We ran PBE+D3 on SrFe₂As₂ (space group I4/mmm) and found that its heat of formation is -0.6 eV/atom.
When C54 TiSi₂ (space group Fddd) is calculated with rVV10, the elastic stiffness c33 is 393 GPa, the elastic stiffness c44 is 70.2 GPa and the elastic stiffness c66 is 112 GPa.
We ran PBE+D3 on EuSe₂ (space group I4/mcm) and found that its atomic volume is 25 Å³/atom.
We ran DFT-r2SCAN on Ca₃Al₂Si₃O₁₂ (space group Ia-3d) and found that its cohesive energy is 6.38 eV/atom.
When α-Sb₂Te₃ is calculated with DFT-PBE, the heat of formation is -0.1 eV/atom. Measurements on it find a formation enthalpy of -56.49 kJ/mol (273 K, metal solution calorimetry).
When rock-salt TiC (space group Fm-3m) is calculated with r2SCANh, the elastic stiffness c33 is 545 GPa, the elastic stiffness c44 is 202 GPa and the elastic stiffness c66 is 202 GPa. As measured, it has a C44 of 175 GPa.
We ran r2SCAN+rVV10 on TmAu₃ (space group Pmmn) and found that its atomic volume is 19 Å³/atom. Measurements on it find a volume of 18.83 Å³/atom (diffraction).
We ran SCAN on xenotime YbPO₄ and found that its spin moment per Yb atom is 0.96 μ_B.
When rutile-type IrO₂ is calculated with AM05, the spin moment per Ir atom is 0.00 μ_B.
We ran BEEF-vdW on CdSc₂S₄ thiospinel and found that its heat of formation is -1.6 eV/atom.
When rock-salt PbTe (space group Fm-3m) is calculated with revPBE+D3 (remark: of the electrons alone, at long wavelengths), the real part of the refractive index is 5.30 and the double refraction is 0.000. In the lab, PbTe (Fm-3m) shows a refractive index of 5.5 (infrared, over 3.5-40 um).
We ran PBE0 on marcasite-type OsP₂ and found that its atomic volume is 15 Å³/atom. As measured, it has a volume of 14.45 Å³/atom (120 K, diffraction).
When scheelite-type BaWO4 (space group I41/a) is calculated with BLYP, the bulk modulus B is 52 GPa. When it is measured, the bulk modulus is 57 GPa.
We ran LAK on skutterudite PrRu₄P₁₂ and found that its length of lattice vector a is 8.136 Å. Measurements on PrRu4P12 (Im-3) find a = 8.042 Å (filled skutterudite).
We ran DFT-r2SCAN on CsCl-type ScIr and found that its length of lattice vector a is 3.211 Å. Experimentally, it has a = 3.205 Å (CsCl type).
When BiMnO3 (space group C2/c) is calculated with rVV10 (remark: the same as without the splitting, since it is a metal in rVV10), the frequency of the highest optical mode at Γ with LO–TO splitting is 506 cm⁻¹.